Computed values

When monoclinic C6F4I2 (P2_1/c) (at 1.5 GPa) is calculated with r2SCAN+D3(BJ)-ATM+SOC, the calculated minimum direct energy gap is 3.221 eV.
We ran DD-RSH-CAM on triclinic C6H14N4O4Te2 (P-1) and found that its calculated minimum direct energy gap is 4.290 eV.
When Cs2PtF6 (P-3m1) (+0.75% shear strain between [1-100] and [11-20]) is calculated with B3LYP, the calculated minimum direct energy gap is 5.062 eV.
When monoclinic Sr3IrC3P2N (Pm) is calculated with mTASK, the calculated minimum direct energy gap is 0.822 eV.
When 27H-SiC (P3m1) (+0.5% uniaxial strain along [11-20]) is calculated with DD-RSH-CAM, the calculated minimum direct energy gap is 4.272 eV. Measurements on unstrained SiC (3C, F-43m) find a smallest direct gap of 6.0 eV (298 K).
We ran r2SCAN on rhombohedral ScInS2 (R3m) and found that its calculated minimum direct energy gap is 1.756 eV.
When corundum-type Mg4Ta2O9 (P-3c1) (+1.5% biaxial strain in the (0001) plane) is calculated with B3LYP, the calculated minimum direct energy gap is 6.100 eV.
When orthorhombic bismuth orthoniobate (Cmc2_1) (+2% uniaxial strain along [100], other dimensions held) is calculated with HSE06, the calculated minimum direct energy gap is 3.989 eV, the ΔE vs. the undeformed cell is 5.388 meV per atom and the uniaxial normal stress (compression negative) is 6.536 GPa. Experiment gives unstrained BiNbO4 (P-1) a band gap of 3.36 eV (powder, diffuse reflectance).
When rhombohedral B2PAs (R3m) (+2.4% biaxial strain in the (10-10) plane, other dimensions held) is calculated with GW (G₀W₀@PBEsol), the calculated minimum direct energy gap is 3.380 eV.
We ran GW (G₀W₀@HSE06) on Ca3HfSnO7 (I4mm) and found that its calculated minimum direct energy gap is 5.836 eV.
We ran HSE06@PBE on ilmenite cadmium metastannate and found that its calculated minimum direct energy gap is 2.763 eV. When CdSnO3 (R-3) is measured, the band gap is 3.07 eV (ilmenite).
When K2Ag3Br5 (C2/m) is calculated with HSE06, the calculated minimum direct energy gap is 3.388 eV.
We ran optB88-vdW on orthorhombic lanthanum orthotantalate (Cmc2_1) (+3% uniaxial strain along [100], other dimensions held) and found that its calculated minimum direct energy gap is 3.318 eV.
We ran MS2 on trigonal RbInBiH (P3m1) (remark: doubtful: the gap is so narrow that the bands may be crossed or inverted) and found that its calculated minimum direct energy gap is 0.116 eV.
When trigonal ordered Ga0.75Al0.25Se0.625S0.375 (P3m1) is calculated with HSE06+D3, the calculated minimum direct energy gap is 2.415 eV.
When orthorhombic Rb2ZnS2 (Ibam) is calculated with r2SCAN0, the calculated minimum direct energy gap is 4.636 eV.